Computed values

formula  space group  functional  remark  highest-frequency Γ mode without LO–TO splitting [cm-1]  measured
AlBNAs  R3m  PBE+rVV10L  without LO-TO splitting  846  -
cubic AlAs  -  GGA-PBEsol  without LO-TO splitting  353  highest zone-centre phonon = 363 cm⁻¹ (zinc blende, Raman)